Relaxed structures from a DFT study of interstitial P in Si2CN4 (Aea2)

They can include metastable forms and reference structures, such as a clean host or a free molecule. Learned potentials proposed many of the starting structures, and made any amorphous part.

A periodic cell (C12N48PSi24, charge +3), relaxed in HSE06 with forces of up to 0.19 eV/Å left:
85
Lattice="10.9346 0 0 5.4673 -6.963 -7.2743 5.4673 6.963 -7.2743" pbc="T T T"
C 16.617 -0.072 -14.361
C 10.956 0.03 -14.271
N 18.974 1.133 -12.284
N 13.898 -1.168 -11.891
C 19.179 -0.066 -11.889
C 13.716 0.017 -11.912
N 13.55 1.203 -11.898
N 19.355 -1.207 -11.791
Si 7.705 -4.163 -9.663
Si 13.182 -4.102 -9.732
Si 10.425 -2.78 -9.709
Si 15.929 -2.797 -9.71
Si 11.511 2.827 -9.711
Si 16.93 2.832 -9.658
Si 8.751 4.158 -9.668
Si 14.225 4.169 -9.709
N 10.804 -1.166 -9.477
C 10.982 0.02 -9.478
N 16.308 -1.177 -9.425
C 16.419 0.017 -9.448
N 11.145 1.205 -9.44
N 16.544 1.211 -9.437
N 11.655 -3.758 -8.958
N 14.395 -3.144 -8.959
N 7.536 3.165 -8.955
N 10.278 3.784 -8.952
N 17.118 -3.787 -8.945
N 8.923 -3.155 -8.949
N 13.01 3.22 -8.94
N 15.734 3.841 -8.938
Si 6.039 -4.127 -7.269
Si 11.448 -4.112 -7.334
Si 8.757 -2.79 -7.276
Si 14.291 -2.742 -7.311
Si 7.682 2.801 -7.274
Si 13.168 2.799 -7.284
Si 10.406 4.039 -7.282
Si 15.904 4.177 -7.258
N 10.765 5.799 -7.077
N 11.698 -5.878 -7.017
N 5.614 -5.737 -6.954
N 8.54 -1.163 -6.953
C 13.577 -0.052 -6.997
C 8.28 0.008 -7.007
N 13.502 1.138 -7.047
N 8.031 1.178 -7.011
N 5.289 5.813 -6.969
N 13.628 -1.265 -6.895
P 13.48 -5.771 -6.807
N 13.111 -4.007 -6.576
N 7.545 -3.751 -6.528
N 10.272 -3.277 -6.507
N 15.748 -3.139 -6.525
N 6.18 3.198 -6.528
N 11.667 3.197 -6.508
N 8.911 3.778 -6.528
N 14.375 3.781 -6.511
Si 7.703 -4.138 -4.857
Si 6.046 2.813 -4.86
Si 8.771 4.168 -4.851
Si 4.987 -2.786 -4.842
Si 10.419 -2.822 -4.836
Si 11.477 2.79 -4.832
Si 14.246 4.008 -4.828
Si 13.157 -4.09 -4.744
N 10.873 -1.221 -4.65
C 10.977 -0.025 -4.652
C 5.48 0.015 -4.595
N 5.702 1.191 -4.581
N 11.088 1.167 -4.612
N 5.25 -1.161 -4.549
N 6.194 -3.759 -4.104
N 11.644 -3.803 -4.089
N 3.47 -3.211 -4.076
N 8.923 -3.179 -4.096
N 13 3.137 -4.077
N 7.548 3.207 -4.111
N 4.818 3.768 -4.095
N 10.288 3.797 -4.104
N 8.375 -1.131 -2.285
C 8.225 0.048 -2.256
N 2.91 -1.188 -2.164
C 2.771 0.002 -2.156
N 2.646 1.193 -2.084
N 8.052 1.241 -2.073

A periodic cell (C12N48PSi24, charge +2, net moment 1 μB), relaxed in HSE06 with forces of up to 0.18 eV/Å left:
85
Lattice="10.9346 0 0 5.4673 -6.963 -7.2743 5.4673 6.963 -7.2743" pbc="T T T"
C 16.579 -0.028 -14.363
C 11.016 0.009 -14.293
N 19.004 1.144 -12.366
C 13.701 -0.015 -11.893
C 19.176 -0.025 -11.894
N 13.504 1.166 -11.902
N 13.913 -1.195 -11.844
N 19.337 -1.159 -11.661
Si 7.693 -4.169 -9.671
Si 13.17 -4.106 -9.71
Si 10.418 -2.783 -9.68
Si 15.911 -2.831 -9.701
Si 11.5 2.841 -9.685
Si 16.938 2.797 -9.661
Si 8.731 4.133 -9.664
Si 14.24 4.151 -9.722
N 16.334 -1.213 -9.477
C 16.434 -0.019 -9.471
N 10.795 -1.162 -9.421
C 10.98 0.024 -9.434
N 11.157 1.21 -9.403
N 16.549 1.175 -9.433
N 11.647 -3.766 -8.948
N 17.104 -3.818 -8.939
N 8.905 -3.171 -8.942
N 14.382 -3.145 -8.943
N 7.532 3.132 -8.931
N 12.995 3.269 -8.928
N 10.263 3.8 -8.935
N 15.734 3.801 -8.93
Si 6.001 -4.138 -7.259
Si 11.522 -4.065 -7.291
Si 8.738 -2.837 -7.263
Si 14.259 -2.698 -7.287
Si 7.671 2.774 -7.252
Si 13.18 2.91 -7.261
Si 10.379 4.095 -7.268
Si 15.922 4.171 -7.254
N 11.728 -5.873 -7.057
N 10.665 5.858 -7.065
N 13.887 -1.083 -7.041
C 8.259 -0.026 -6.991
C 13.73 0.107 -7.042
N 8.032 1.151 -6.981
N 13.575 1.295 -6.994
N 5.463 5.778 -7.023
P 13.507 -6.164 -6.888
N 5.578 -5.753 -6.95
N 8.499 -1.201 -6.948
N 7.515 -3.788 -6.521
N 13.001 -3.645 -6.507
N 10.234 -3.323 -6.505
N 15.732 -3.14 -6.512
N 6.158 3.15 -6.507
N 11.662 3.268 -6.503
N 8.892 3.768 -6.513
N 14.376 3.91 -6.488
Si 7.686 -4.167 -4.851
Si 13.157 -4.049 -4.837
Si 10.428 -2.864 -4.846
Si 4.977 -2.805 -4.83
Si 6.013 2.803 -4.831
Si 11.485 2.788 -4.846
Si 8.755 4.137 -4.834
Si 14.234 4.097 -4.795
N 10.863 -1.243 -4.697
C 10.999 -0.049 -4.709
N 11.142 1.142 -4.686
C 5.454 0.007 -4.563
N 5.272 -1.178 -4.536
N 5.629 1.193 -4.525
N 6.187 -3.778 -4.086
N 11.654 -3.832 -4.079
N 3.471 -3.231 -4.057
N 8.929 -3.229 -4.099
N 7.528 3.185 -4.099
N 12.997 3.16 -4.081
N 10.262 3.735 -4.09
N 4.811 3.802 -4.078
N 8.442 -1.143 -2.387
C 8.25 0.03 -2.349
N 2.855 -1.212 -2.172
C 2.741 -0.018 -2.18
N 8.05 1.211 -2.166
N 2.634 1.176 -2.129

A periodic cell (C12N48PSi24, charge +1), relaxed in HSE06 with forces of up to 0.13 eV/Å left:
85
Lattice="10.9346 0 0 5.4673 -6.963 -7.2743 5.4673 6.963 -7.2743" pbc="T T T"
C 10.908 -0.045 -14.309
C 16.363 0.083 -14.305
N 19.317 -1.198 -12.05
C 19.136 -0.014 -11.991
N 13.764 -1.189 -11.862
C 13.662 0.003 -11.851
N 18.943 1.171 -11.906
N 13.568 1.199 -11.78
N 10.812 -1.087 -9.87
Si 7.704 -4.09 -9.679
Si 13.126 -4.132 -9.681
Si 15.888 -2.796 -9.672
Si 10.426 -2.744 -9.739
Si 16.933 2.836 -9.699
Si 11.438 2.878 -9.687
Si 8.715 4.198 -9.707
Si 14.196 4.175 -9.686
N 16.236 -1.168 -9.395
C 16.416 0.017 -9.444
N 16.585 1.204 -9.428
N 11.048 1.233 -9.179
C 11.006 -0.104 -9.143
N 17.109 -3.774 -8.932
N 11.633 -3.691 -8.931
N 14.367 -3.175 -8.935
N 8.907 -3.08 -8.943
N 7.505 3.232 -8.948
N 12.968 3.184 -8.941
N 15.703 3.783 -8.945
N 10.235 3.851 -8.934
P 11.053 0.72 -7.505
Si 6.027 -4.195 -7.27
Si 11.443 -4.068 -7.268
Si 14.247 -2.882 -7.263
Si 8.711 -2.782 -7.254
Si 7.679 2.839 -7.284
Si 13.081 2.857 -7.271
Si 15.877 4.103 -7.268
Si 10.378 4.233 -7.254
N 12.891 1.026 -7.179
C 13.52 -0.067 -7.113
N 8.059 1.198 -7.109
N 5.66 -5.828 -7.049
N 11.058 -5.692 -7.015
N 13.976 -1.141 -7.024
C 8.118 0.001 -7.039
N 16.145 5.741 -6.977
N 10.729 5.857 -6.999
N 8.222 -1.19 -6.935
N 7.536 -3.822 -6.515
N 12.965 -3.718 -6.507
N 15.733 -3.231 -6.508
N 10.246 -3.079 -6.51
N 6.172 3.161 -6.521
N 11.616 3.275 -6.483
N 14.388 3.607 -6.509
N 8.886 3.802 -6.509
Si 14.213 4.117 -4.857
Si 7.693 -4.163 -4.832
Si 13.127 -4.151 -4.838
Si 4.945 -2.856 -4.836
Si 10.395 -2.767 -4.821
Si 6.004 2.781 -4.848
Si 11.452 2.878 -4.796
Si 8.706 4.157 -4.832
N 5.34 -1.239 -4.582
C 5.504 -0.05 -4.634
N 5.665 1.135 -4.649
N 10.768 -1.136 -4.526
C 10.933 0.053 -4.52
N 11.113 1.241 -4.506
N 6.149 -3.847 -4.087
N 11.613 -3.76 -4.099
N 3.425 -3.193 -4.092
N 8.872 -3.141 -4.087
N 7.514 3.156 -4.087
N 12.971 3.226 -4.076
N 4.764 3.708 -4.102
N 10.228 3.835 -4.074
N 2.882 -1.132 -2.223
C 2.773 0.063 -2.208
N 2.667 1.257 -2.151
N 8.342 -1.174 -2.119
C 8.166 0.014 -2.144
N 7.982 1.198 -2.112

A periodic cell (C12N48PSi24, net moment 1 μB), relaxed in HSE06 with forces of up to 0.15 eV/Å left:
85
Lattice="10.9346 0 0 5.4673 -6.963 -7.2743 5.4673 6.963 -7.2743" pbc="T T T"
C 10.928 0.033 -14.325
C 16.376 0.016 -14.323
N 13.806 -1.205 -11.948
N 19.318 -1.165 -11.853
C 13.67 -0.018 -11.91
C 19.14 0.019 -11.882
N 18.951 1.205 -11.864
N 13.555 1.176 -11.834
N 10.862 -1.129 -9.988
Si 7.687 -4.097 -9.689
Si 13.123 -4.109 -9.679
Si 10.417 -2.758 -9.75
Si 15.874 -2.789 -9.69
Si 11.469 2.806 -9.669
Si 16.912 2.852 -9.698
Si 8.727 4.173 -9.692
Si 14.188 4.181 -9.696
N 16.243 -1.156 -9.461
C 16.384 0.035 -9.488
N 16.523 1.225 -9.467
C 10.893 -0.174 -9.184
N 11.152 1.162 -9.18
N 11.619 -3.713 -8.931
N 17.101 -3.747 -8.933
N 8.897 -3.102 -8.944
N 14.358 -3.147 -8.939
N 7.497 3.211 -8.948
N 12.977 3.213 -8.935
N 10.237 3.778 -8.936
N 15.7 3.821 -8.944
P 10.747 0.525 -7.575
Si 5.989 -4.124 -7.263
Si 11.453 -4.113 -7.27
Si 8.713 -2.802 -7.259
Si 14.203 -2.785 -7.26
Si 7.619 2.815 -7.279
Si 13.163 2.857 -7.261
Si 10.398 4.145 -7.258
Si 15.866 4.188 -7.268
N 7.765 1.142 -7.057
N 11.087 -5.759 -7.045
N 5.589 -5.74 -7.017
N 13.877 -1.14 -6.988
C 8.014 -0.028 -7.014
C 13.764 0.053 -7.016
N 13.648 1.251 -6.999
N 5.332 5.807 -7.042
N 10.725 5.79 -7.01
N 8.272 -1.198 -6.924
N 7.513 -3.803 -6.514
N 12.971 -3.743 -6.515
N 15.711 -3.158 -6.5
N 10.233 -3.146 -6.511
N 6.133 3.217 -6.511
N 11.635 3.187 -6.501
N 8.891 3.708 -6.522
N 14.343 3.861 -6.531
Si 5.977 2.793 -4.85
Si 8.708 4.123 -4.857
Si 7.671 -4.177 -4.837
Si 13.124 -4.128 -4.841
Si 4.947 -2.839 -4.817
Si 10.382 -2.788 -4.835
Si 11.458 2.841 -4.814
Si 14.195 4.164 -4.846
N 10.732 -1.151 -4.577
C 5.521 -0.046 -4.605
N 5.676 1.139 -4.65
N 5.381 -1.236 -4.511
C 10.928 0.031 -4.543
N 11.121 1.214 -4.477
N 6.137 -3.871 -4.081
N 11.613 -3.744 -4.095
N 3.416 -3.168 -4.09
N 8.865 -3.168 -4.094
N 7.491 3.175 -4.089
N 12.963 3.227 -4.086
N 4.722 3.673 -4.098
N 10.221 3.798 -4.087
N 2.914 -1.151 -2.161
N 8.347 -1.152 -2.176
C 2.761 0.042 -2.184
C 8.18 0.036 -2.175
N 2.611 1.233 -2.158
N 8.011 1.222 -2.125

A periodic cell (C12N48PSi24, charge -1), relaxed in HSE06 with forces of up to 0.21 eV/Å left:
85
Lattice="10.9346 0 0 5.4673 -6.963 -7.2743 5.4673 6.963 -7.2743" pbc="T T T"
C 16.46 -0.031 -14.498
C 10.873 0.005 -14.344
N 19.245 -1.212 -11.872
C 19.161 -0.016 -11.91
N 13.096 1.044 -11.944
N 19.08 1.181 -11.901
N 14.367 -1.038 -11.767
C 14.08 0.275 -11.79
P 15.848 -0.007 -11.605
C 16.201 -0.021 -9.78
Si 7.659 -4.151 -9.692
Si 13.138 -4.115 -9.736
Si 10.384 -2.796 -9.71
Si 15.875 -2.768 -9.674
Si 16.893 2.68 -9.668
Si 11.435 2.842 -9.713
Si 8.68 4.13 -9.695
Si 14.191 4.119 -9.722
N 10.736 -1.161 -9.482
C 10.911 0.025 -9.501
N 11.078 1.209 -9.459
N 16.583 1.109 -9.257
N 16.174 -1.196 -9.228
N 17.087 -3.794 -8.954
N 11.63 -3.733 -8.977
N 12.946 3.198 -8.95
N 10.198 3.761 -8.953
N 15.699 3.766 -8.965
N 8.878 -3.174 -8.947
N 14.363 -3.24 -8.934
N 7.487 3.152 -8.943
N 11.105 -5.803 -7.259
Si 11.459 -4.152 -7.318
Si 5.964 -4.14 -7.285
Si 8.706 -2.826 -7.264
Si 14.176 -2.832 -7.283
Si 7.67 2.818 -7.268
Si 13.124 2.796 -7.287
Si 10.406 4.126 -7.29
Si 15.854 4.14 -7.298
N 5.532 -5.767 -7.082
C 13.629 -0.027 -7.07
N 13.511 1.166 -7.066
N 10.888 5.74 -7.149
N 8.378 -1.181 -6.997
N 13.72 -1.222 -7.012
C 8.228 0.012 -7.007
N 16.195 5.776 -7.022
N 8.114 1.208 -6.947
N 7.48 -3.798 -6.527
N 12.959 -3.817 -6.53
N 10.224 -3.24 -6.529
N 15.685 -3.174 -6.515
N 11.604 3.135 -6.523
N 6.154 3.205 -6.531
N 8.878 3.848 -6.525
N 14.342 3.761 -6.533
Si 7.602 -4.221 -4.852
Si 13.134 -4.169 -4.852
Si 4.898 -2.771 -4.853
Si 6.01 2.874 -4.86
Si 14.175 4.125 -4.861
Si 10.393 -2.913 -4.842
Si 11.462 2.751 -4.842
Si 8.798 4.215 -4.838
N 10.735 -1.269 -4.577
N 5.202 -1.116 -4.625
C 10.94 -0.086 -4.625
C 5.468 0.054 -4.628
N 11.147 1.096 -4.626
N 5.735 1.224 -4.575
N 11.613 -3.876 -4.098
N 6.129 -3.702 -4.092
N 8.881 -3.303 -4.102
N 3.385 -3.156 -4.104
N 12.981 3.136 -4.106
N 7.494 3.349 -4.107
N 10.257 3.704 -4.08
N 4.755 3.787 -4.107
N 7.995 1.182 -2.364
N 8.358 -1.191 -2.273
C 8.18 -0.003 -2.332
C 2.722 -0.007 -2.178
N 2.595 1.185 -2.159
N 2.853 -1.199 -2.145

A periodic cell (C12N48PSi24, charge -2, net moment 1 μB), relaxed in HSE06 with forces of up to 0.10 eV/Å left:
85
Lattice="10.9346 0 0 5.4673 -6.963 -7.2743 5.4673 6.963 -7.2743" pbc="T T T"
C 10.945 0.006 -14.322
C 16.433 -0.04 -14.346
N 13.884 -1.167 -11.856
N 19.324 -1.214 -11.864
C 13.693 0.015 -11.922
C 19.136 -0.03 -11.892
N 13.512 1.201 -11.943
N 18.945 1.155 -11.877
Si 7.68 -4.138 -9.68
Si 13.137 -4.133 -9.71
Si 10.407 -2.844 -9.725
Si 15.864 -2.822 -9.73
N 16.247 -1.175 -9.714
Si 11.456 2.807 -9.705
Si 16.924 2.829 -9.695
Si 8.715 4.13 -9.688
Si 14.19 4.157 -9.69
N 10.834 -1.208 -9.578
C 16.361 0.014 -9.633
C 10.968 -0.02 -9.51
N 16.465 1.205 -9.539
N 11.136 1.166 -9.43
N 11.632 -3.779 -8.937
N 17.09 -3.746 -8.942
N 8.9 -3.17 -8.947
N 14.358 -3.157 -8.946
N 7.497 3.152 -8.943
N 12.969 3.19 -8.943
N 10.229 3.75 -8.94
N 15.707 3.8 -8.94
Si 11.449 -4.167 -7.275
Si 5.997 -4.109 -7.26
Si 14.186 -2.841 -7.259
Si 8.737 -2.691 -7.268
Si 7.69 2.731 -7.251
Si 13.134 2.803 -7.276
Si 10.387 4.111 -7.27
Si 15.884 4.131 -7.252
N 11.103 -5.813 -7.062
N 8.674 -1.064 -7.062
N 13.514 1.167 -7.051
N 5.694 -5.776 -7.05
N 13.744 -1.22 -7.001
C 13.636 -0.026 -7.047
N 8.276 1.212 -6.99
N 10.84 5.731 -7.025
N 5.262 5.788 -7.002
C 7.886 -0.032 -6.925
P 6.07 -0.339 -6.761
N 12.97 -3.823 -6.523
N 7.5 -3.713 -6.525
N 10.228 -3.242 -6.512
N 15.671 -3.225 -6.493
N 11.617 3.144 -6.523
N 6.155 3.166 -6.518
N 8.861 3.835 -6.538
N 14.351 3.765 -6.524
C 5.663 -0.067 -4.975
Si 7.656 -4.119 -4.866
Si 10.396 -2.841 -4.859
Si 8.716 4.144 -4.862
Si 13.141 -4.16 -4.84
Si 4.942 -2.738 -4.814
Si 6.002 2.686 -4.843
Si 11.46 2.78 -4.85
Si 14.21 4.105 -4.841
N 10.792 -1.221 -4.581
C 10.954 -0.036 -4.617
N 11.147 1.146 -4.572
N 5.238 -1.164 -4.391
N 5.719 1.112 -4.425
N 6.146 -3.803 -4.1
N 11.625 -3.785 -4.099
N 3.415 -3.205 -4.084
N 8.888 -3.188 -4.083
N 7.497 3.221 -4.09
N 12.965 3.171 -4.089
N 4.773 3.718 -4.111
N 10.22 3.714 -4.112
N 8.349 -1.173 -2.169
C 2.712 -0.01 -2.174
C 8.216 0.02 -2.195
N 2.546 1.18 -2.156
N 8.113 1.214 -2.152
N 2.844 -1.202 -2.124

A periodic cell (C12N48PSi24, charge -3), relaxed in HSE06 with forces of up to 0.12 eV/Å left:
85
Lattice="10.9346 0 0 5.4673 -6.963 -7.2743 5.4673 6.963 -7.2743" pbc="T T T"
C 16.444 -0.074 -14.296
C 11.229 -0.035 -14.346
C 13.55 -0.087 -12.569
N 13.47 1.099 -12.06
N 13.887 -1.161 -11.902
C 19.137 -0.016 -11.851
N 19.224 -1.214 -11.81
N 19.023 1.18 -11.81
Si 13.151 -4.155 -9.706
Si 10.422 -2.824 -9.679
Si 15.871 -2.786 -9.696
Si 11.473 2.817 -9.707
Si 16.943 2.875 -9.668
Si 14.194 4.115 -9.728
Si 8.746 4.326 -9.668
Si 7.687 -4.216 -9.615
C 10.991 -0.012 -9.466
C 16.366 0.053 -9.463
N 10.878 -1.206 -9.439
N 16.17 -1.129 -9.439
N 11.094 1.182 -9.426
N 16.572 1.236 -9.424
N 17.096 -3.705 -8.951
N 8.902 -3.122 -8.951
N 7.527 3.257 -8.953
N 11.633 -3.821 -8.932
N 14.358 -3.191 -8.938
N 12.988 3.165 -8.932
N 10.265 3.78 -8.942
N 15.704 3.836 -8.942
Si 5.995 -4.192 -7.29
Si 11.487 -4.204 -7.257
Si 14.211 -2.857 -7.256
Si 8.748 -2.79 -7.272
Si 13.175 2.795 -7.258
Si 7.643 2.87 -7.282
Si 10.429 4.06 -7.257
Si 15.848 4.316 -7.251
N 5.473 -5.735 -7.07
C 8.198 0.03 -7.082
C 13.662 -0.041 -7.057
N 7.823 1.168 -7.112
N 13.557 1.153 -7.063
P 7.515 6.279 -7.091
N 11.169 -5.852 -7.017
N 13.757 -1.235 -7.005
N 8.575 -1.111 -7.014
N 10.796 5.704 -6.977
N 15.8 5.964 -7.047
N 12.996 -3.827 -6.496
N 7.487 -3.659 -6.531
N 10.258 -3.242 -6.52
N 15.725 -3.147 -6.52
N 11.662 3.118 -6.496
N 6.147 3.272 -6.518
N 8.98 3.584 -6.48
N 14.366 3.744 -6.486
Si 7.674 -4.264 -4.916
Si 6.001 2.859 -4.861
Si 8.736 4.195 -4.865
Si 13.187 -4.142 -4.803
Si 10.4 -2.875 -4.844
Si 4.971 -2.809 -4.849
Si 11.477 2.791 -4.804
Si 14.182 4.118 -4.819
N 5.405 -1.173 -4.64
N 10.739 -1.225 -4.612
C 5.496 0.022 -4.649
C 10.918 -0.038 -4.609
N 5.61 1.219 -4.632
N 11.078 1.151 -4.575
N 6.179 -3.794 -4.099
N 11.653 -3.783 -4.084
N 8.903 -3.281 -4.107
N 3.45 -3.134 -4.08
N 12.997 3.119 -4.059
N 7.515 3.189 -4.093
N 4.781 3.799 -4.079
N 10.256 3.781 -4.087
N 8.256 -1.218 -2.334
N 3.056 -1 -2.285
C 8.169 -0.024 -2.271
N 8.053 1.17 -2.199
N 2.564 1.235 -1.851
C 2.657 -0.007 -1.523

A periodic cell (C12N48PSi24, charge +3), relaxed in DD-RSH-CAM with forces of up to 0.14 eV/Å left:
85
Lattice="10.9346 0 0 5.4673 -6.963 -7.2743 5.4673 6.963 -7.2743" pbc="T T T"
C 16.622 -0.062 -14.373
C 10.961 0.013 -14.305
N 18.955 1.146 -12.282
N 13.938 -1.151 -11.911
C 19.188 -0.057 -11.912
C 13.719 0.02 -11.924
N 13.519 1.194 -11.909
N 19.383 -1.185 -11.829
Si 7.704 -4.156 -9.656
Si 13.174 -4.114 -9.725
Si 10.423 -2.785 -9.698
Si 15.923 -2.805 -9.695
Si 11.508 2.816 -9.7
Si 14.219 4.158 -9.688
Si 16.939 2.828 -9.645
Si 8.761 4.168 -9.646
N 10.772 -1.162 -9.508
C 10.972 0.013 -9.504
C 16.427 0.009 -9.474
N 11.155 1.189 -9.471
N 16.62 1.187 -9.485
N 16.25 -1.17 -9.438
N 17.132 -3.764 -8.927
N 11.66 -3.741 -8.935
N 8.934 -3.182 -8.927
N 14.403 -3.191 -8.936
N 7.53 3.199 -8.931
N 12.999 3.214 -8.92
N 10.275 3.758 -8.928
N 15.719 3.793 -8.917
Si 6.045 -4.143 -7.262
Si 11.432 -4.091 -7.315
Si 8.744 -2.783 -7.266
Si 14.299 -2.758 -7.3
Si 7.69 2.815 -7.258
Si 13.168 2.786 -7.27
Si 10.416 4.038 -7.268
Si 15.902 4.165 -7.249
N 13.476 1.12 -7.054
N 10.795 5.811 -7.109
N 11.682 -5.861 -7.008
N 5.674 -5.769 -6.998
N 8.509 -1.151 -7
C 13.591 -0.058 -7.017
C 8.268 0.018 -7.039
N 8.038 1.186 -7.038
N 16.187 5.81 -7
N 13.682 -1.262 -6.93
P 13.438 -5.731 -6.768
N 13.086 -3.982 -6.546
N 7.535 -3.735 -6.506
N 10.257 -3.257 -6.486
N 15.735 -3.191 -6.502
N 6.194 3.218 -6.507
N 11.677 3.205 -6.49
N 14.386 3.747 -6.492
N 8.928 3.777 -6.509
Si 7.699 -4.14 -4.843
Si 4.989 -2.789 -4.833
Si 10.408 -2.808 -4.815
Si 6.047 2.813 -4.849
Si 11.479 2.796 -4.82
Si 14.248 4.005 -4.821
Si 8.771 4.175 -4.837
Si 13.156 -4.066 -4.72
C 10.972 -0.014 -4.651
N 5.257 -1.155 -4.612
N 10.815 -1.198 -4.646
C 5.495 0.014 -4.635
N 5.724 1.181 -4.61
N 11.136 1.164 -4.62
N 11.652 -3.764 -4.065
N 6.198 -3.746 -4.084
N 3.478 -3.209 -4.05
N 8.924 -3.198 -4.072
N 7.536 3.235 -4.093
N 12.988 3.177 -4.059
N 4.806 3.745 -4.075
N 10.276 3.777 -4.083
N 8.392 -1.144 -2.252
C 8.209 0.027 -2.272
N 2.968 -1.169 -2.166
C 2.783 0.009 -2.178
N 8.001 1.21 -2.167
N 2.617 1.187 -2.134

A periodic cell (C12N48PSi24, charge +2, net moment 1 μB), relaxed in DD-RSH-CAM with forces of up to 0.15 eV/Å left:
85
Lattice="10.9346 0 0 5.4673 -6.963 -7.2743 5.4673 6.963 -7.2743" pbc="T T T"
C 16.567 -0.025 -14.362
C 10.996 0.01 -14.315
N 18.97 1.136 -12.365
N 13.942 -1.17 -11.89
C 13.708 -0.002 -11.918
C 19.18 -0.036 -11.917
N 13.488 1.168 -11.916
N 19.373 -1.161 -11.728
Si 7.694 -4.163 -9.661
Si 13.174 -4.118 -9.698
Si 10.423 -2.794 -9.675
Si 15.912 -2.828 -9.69
Si 11.503 2.829 -9.679
Si 16.945 2.806 -9.657
Si 8.74 4.141 -9.656
Si 14.234 4.146 -9.698
N 10.766 -1.16 -9.466
N 16.28 -1.194 -9.483
C 10.975 0.014 -9.471
C 16.438 -0.014 -9.49
N 16.615 1.167 -9.477
N 11.17 1.19 -9.444
N 17.122 -3.781 -8.92
N 11.661 -3.745 -8.922
N 8.922 -3.195 -8.925
N 14.399 -3.185 -8.924
N 7.523 3.176 -8.916
N 12.99 3.254 -8.912
N 10.257 3.765 -8.92
N 15.724 3.77 -8.912
Si 6.013 -4.136 -7.251
Si 11.509 -4.041 -7.271
Si 8.734 -2.819 -7.258
Si 14.266 -2.731 -7.278
Si 13.174 2.871 -7.254
Si 10.393 4.079 -7.261
Si 7.682 2.793 -7.247
Si 15.914 4.165 -7.247
N 13.908 -1.11 -7.059
C 13.718 0.068 -7.059
N 10.703 5.854 -7.089
N 11.689 -5.857 -7.03
N 5.637 -5.765 -6.988
N 8.486 -1.178 -6.999
C 8.253 -0.008 -7.028
N 8.028 1.162 -7.017
N 13.526 1.242 -7.016
N 5.373 5.792 -7.034
P 13.437 -6.158 -6.85
N 7.516 -3.761 -6.498
N 12.992 -3.652 -6.489
N 10.231 -3.282 -6.488
N 15.726 -3.178 -6.49
N 6.181 3.188 -6.496
N 11.669 3.264 -6.483
N 8.914 3.76 -6.494
N 14.385 3.839 -6.478
Si 7.689 -4.156 -4.834
Si 13.153 -4.037 -4.823
Si 4.979 -2.803 -4.822
Si 10.42 -2.835 -4.826
Si 6.03 2.805 -4.832
Si 11.487 2.795 -4.827
Si 8.758 4.149 -4.822
Si 14.249 4.066 -4.797
N 10.807 -1.208 -4.673
C 10.98 -0.027 -4.689
N 11.157 1.152 -4.673
N 5.267 -1.168 -4.576
C 5.478 0.005 -4.603
N 5.684 1.178 -4.577
N 6.193 -3.758 -4.07
N 11.66 -3.787 -4.066
N 8.933 -3.231 -4.076
N 7.523 3.216 -4.077
N 12.994 3.186 -4.063
N 10.26 3.733 -4.075
N 4.806 3.755 -4.059
N 3.477 -3.238 -4.045
N 8.45 -1.151 -2.319
C 8.237 0.015 -2.327
N 2.926 -1.19 -2.179
C 2.757 -0.01 -2.193
N 2.6 1.171 -2.153
N 8.005 1.188 -2.218

A periodic cell (C12N48PSi24, charge +1), relaxed in DD-RSH-CAM with forces of up to 0.16 eV/Å left:
85
Lattice="10.9346 0 0 5.4673 -6.963 -7.2743 5.4673 6.963 -7.2743" pbc="T T T"
C 10.907 -0.022 -14.326
C 16.372 0.06 -14.32
N 19.332 -1.186 -12.013
C 19.137 -0.011 -11.974
N 13.815 -1.178 -11.884
C 13.657 0.001 -11.877
N 18.932 1.165 -11.911
N 13.503 1.184 -11.819
N 10.807 -1.109 -9.815
Si 7.698 -4.101 -9.668
Si 13.127 -4.133 -9.677
Si 10.43 -2.764 -9.712
Si 15.881 -2.799 -9.666
Si 16.931 2.83 -9.682
Si 11.446 2.886 -9.683
Si 8.714 4.189 -9.687
Si 14.206 4.178 -9.682
C 16.404 0.014 -9.465
N 16.598 1.189 -9.452
N 16.197 -1.16 -9.424
N 11.094 1.226 -9.207
C 11.035 -0.104 -9.145
N 11.643 -3.705 -8.912
N 17.115 -3.747 -8.917
N 14.373 -3.199 -8.914
N 8.917 -3.123 -8.925
N 7.496 3.237 -8.927
N 12.961 3.224 -8.924
N 10.225 3.814 -8.914
N 15.696 3.765 -8.925
P 11.092 0.753 -7.543
Si 6.022 -4.177 -7.261
Si 11.447 -4.094 -7.255
Si 14.234 -2.894 -7.252
Si 7.667 2.838 -7.266
Si 13.087 2.881 -7.263
Si 15.874 4.126 -7.258
Si 8.718 -2.793 -7.248
N 12.902 1.035 -7.204
Si 10.375 4.216 -7.243
N 5.675 -5.816 -7.055
N 13.931 -1.145 -7.058
C 13.508 -0.069 -7.138
C 8.138 0.006 -7.053
N 8.005 1.19 -7.095
N 11.099 -5.729 -7.03
N 8.306 -1.173 -6.981
N 10.709 5.846 -7.021
N 16.131 5.773 -7.014
N 7.516 -3.784 -6.491
N 12.96 -3.722 -6.487
N 15.718 -3.234 -6.491
N 10.236 -3.133 -6.491
N 6.17 3.2 -6.5
N 11.626 3.28 -6.472
N 14.386 3.632 -6.492
N 8.892 3.776 -6.492
Si 7.687 -4.156 -4.82
Si 13.13 -4.154 -4.821
Si 4.935 -2.833 -4.825
Si 10.401 -2.779 -4.817
Si 5.997 2.8 -4.836
Si 11.456 2.868 -4.792
Si 14.209 4.128 -4.837
Si 8.711 4.154 -4.822
C 5.487 -0.026 -4.653
N 5.678 1.148 -4.659
N 5.287 -1.202 -4.618
N 10.747 -1.133 -4.577
C 10.937 0.043 -4.561
N 11.147 1.22 -4.544
N 6.159 -3.792 -4.073
N 11.629 -3.741 -4.073
N 3.432 -3.211 -4.067
N 8.893 -3.173 -4.071
N 7.497 3.191 -4.071
N 12.963 3.237 -4.06
N 4.752 3.705 -4.076
N 10.222 3.8 -4.058
N 8.385 -1.157 -2.163
N 2.904 -1.136 -2.224
C 2.754 0.048 -2.215
C 8.183 0.018 -2.182
N 2.606 1.23 -2.17
N 7.978 1.191 -2.157
